{"compound": "cubic Ga3 Ge1", "space_group": "Fm-3m", "method": "LDA", "volume [Å^3/atom]": 17.6}
{"compound": "rhombohedral cesium hydrosulfide", "space_group": "R3m", "method": "LDA", "volume [Å^3/atom]": 27.9}
{"compound": "orthorhombic Ba1 Ca1 Se4 Sr2", "space_group": "Cmmm", "system": "-1.5% biaxial strain in the (010) plane", "method": "PBEsol", "volume [Å^3/atom]": 29.1}
{"compound": "tetragonal Mn1 V2", "space_group": "I4/mmm", "method": "HSE06", "volume [Å^3/atom]": 12.0}
{"compound": "orthorhombic ordered W0.25Mo0.75", "space_group": "Immm", "method": "r2SCAN", "volume [Å^3/atom]": 15.7}
{"compound": "ScV3B8", "space_group": "P6/mmm", "method": "r2SCAN", "volume [Å^3/atom]": 8.2}
{"compound": "trigonal Al2 Ca2 Se5", "space_group": "P-3m1", "method": "SevenNet-l3i5+D3(BJ) (machine-learned potential)", "volume [Å^3/atom]": 25.5}
{"compound": "monoclinic Al1 Ga1 In1 Sb3", "space_group": "Cm", "method": "PBEsol", "volume [Å^3/atom]": 30.7}
{"compound": "orthorhombic Ge1 O4 Ti1", "space_group": "Pmc2_1", "method": "PBEsol", "volume [Å^3/atom]": 13.3}
{"compound": "rhombohedral C1 I1 N1", "space_group": "R3m", "system": "at 1 GPa", "method": "vdW-DF2", "volume [Å^3/atom]": 25.2}
{"compound": "tetragonal Ag2 Rh5", "space_group": "I4/mmm", "method": "r2SCAN", "volume [Å^3/atom]": 14.7}
{"compound": "InGa2N2Sb", "space_group": "Cm", "method": "SG4", "volume [Å^3/atom]": 18.8}
{"compound": "orthorhombic Ag1 Bi2 In2 Pd1", "space_group": "F222", "method": "r2SCAN+SOC", "volume [Å^3/atom]": 23.8}
{"compound": "tetragonal lithium orthoniobate", "space_group": "I4/mmm", "system": "at 1.5 GPa", "method": "PET-OMAD-S (machine-learned potential)", "volume [Å^3/atom]": 8.7, "measured": "Li3NbO4 (C2/m) at ambient pressure: volume = 9.39 Å³/atom (20 K, diffraction)"}
{"compound": "hexagonal N3 Nb2 Ta1", "space_group": "P6_3/mmc", "method": "vdW-DF3-opt2", "volume [Å^3/atom]": 10.6}
{"compound": "monoclinic Ga3 Sc4 Si5", "space_group": "Cm", "method": "vdW-DF3-opt2", "volume [Å^3/atom]": 17.1}
{"compound": "TaRuNiZn", "space_group": "F-43m", "method": "HISS", "volume [Å^3/atom]": 13.7}
{"compound": "monoclinic Ga4 S1 Se2 Te1", "space_group": "Cm", "method": "rVV10", "volume [Å^3/atom]": 26.4}
{"compound": "rhombohedral Al2 Ca3 Se6", "space_group": "R3", "method": "PBEsol", "volume [Å^3/atom]": 27.7}
{"compound": "rhombohedral cadmium telluride", "space_group": "R3m", "method": "r2SCAN", "volume [Å^3/atom]": 35.3, "measured": "CdTe (F-43m): volume = 34.01 Å³/atom (diffraction)"}
{"compound": "hexagonal Fe3 Mn1", "space_group": "P6_3/mmc", "method": "HSE06", "volume [Å^3/atom]": 14.0}
{"compound": "monoclinic As1 S2", "space_group": "C2/m", "method": "r2SCAN+D3(BJ)", "volume [Å^3/atom]": 22.4}
{"compound": "RbMgAuS2", "space_group": "Cmme", "method": "r2SCAN+SOC", "volume [Å^3/atom]": 25.8}
{"compound": "rhombohedral Mo3 N2", "space_group": "R-3c", "method": "GAM", "volume [Å^3/atom]": 11.4}
{"compound": "orthorhombic Br3 F4 I1 Rb4", "space_group": "Amm2", "method": "HISS", "volume [Å^3/atom]": 28.0}
{"compound": "monoclinic Al2 In1 N1 Sb2", "space_group": "Cm", "method": "PET-OMat-S (machine-learned potential)", "volume [Å^3/atom]": 23.7}
{"compound": "AuNi2Zn", "space_group": "I-4m2", "method": "WC", "volume [Å^3/atom]": 12.6}
{"compound": "tetragonal Ca2 Cr1 Mo1 O8", "space_group": "I-4m2", "method": "rMS-RPBEl", "volume [Å^3/atom]": 15.3}
{"compound": "orthorhombic calcium carbonate", "space_group": "Imm2", "method": "MACE-MPA-0 (machine-learned potential)", "volume [Å^3/atom]": 12.4, "measured": "CaCO3 (R-3c): volume = 12.26 Å³/atom (diffraction)"}
{"compound": "tetragonal Au2 Rh1 Ta1", "space_group": "P4/mmm", "method": "LDA", "volume [Å^3/atom]": 15.7}
{"compound": "rhombohedral Al2 Ga3 P2 Sb3", "space_group": "R3m", "method": "optB88-vdW", "volume [Å^3/atom]": 26.5}
{"compound": "trigonal In3 N2 P1", "space_group": "P3m1", "system": "+3% uniaxial strain along [11-20]", "method": "SevenNet-0 (machine-learned potential)", "volume [Å^3/atom]": 19.3}